DFT results

Crystal  Space group  System  experiment  Theory  Remark  Calculated absorber band gap in the cell [eV]
orthorhombic ZnSnN2  Pna21  light: lamp, lifetime: 1, gap: HSE06, bands: semilocal, electron mobility: 590, hole mobility: 22  -  HSE06, with r2SCAN's spin-orbit correction  with an input set by hand  1.36
Zn2SiTe4  I-42m  -  -  HSE06, with r2SCAN's spin-orbit correction  -  1.71
monoclinic Ti3SnO8  P2, monoclinic  -  -  HSE06, with r2SCAN's spin-orbit correction  -  4.00
orthorhombic InGaSeS2  Cmc2_1, orthorhombic  -  -  HSE06, with r2SCAN's spin-orbit correction  -  2.44
orthorhombic Ag3SbTe3  Pnma, orthorhombic  light: sun, lifetime: 1, gap: HSE06, bands: semilocal  -  HSE06, with r2SCAN's spin-orbit correction  -  1.24
orthorhombic Sc2TeSe2  Fddd, orthorhombic  light: lamp, lifetime: 1, gap: HSE06, bands: semilocal  -  HSE06, with r2SCAN's spin-orbit correction  -  0.63
rhombohedral ordered Hg0.2Cd0.8Te  R3m, rhombohedral  -  Hg0.2Cd0.8Te (alloy, F-43m): band gap 1.05 eV (300 K, optical transmission)  HSE06, with r2SCAN's spin-orbit correction  -  0.88
orthorhombic MgSiAsP  I2_12_12_1, orthorhombic  -  -  HSE06, with r2SCAN's spin-orbit correction  -  1.83
monoclinic Er2OS2  P2_1/c, monoclinic  -  -  HSE06, without spin-orbit coupling  4f levels left out  3.64
chalcopyrite CdSiSb2  -  -  -  HSE06, with r2SCAN's spin-orbit correction  -  1.08
CuAlGeTe4  I-4  light: sun, lifetime: 1, gap: G0W0, bands: semilocal  -  G0W0@r2SCAN, with r2SCAN's spin-orbit correction  -  0.63
half-Heusler ZrIrAs  F-43m, cubic  -  -  HSE06, with r2SCAN's spin-orbit correction  -  0.87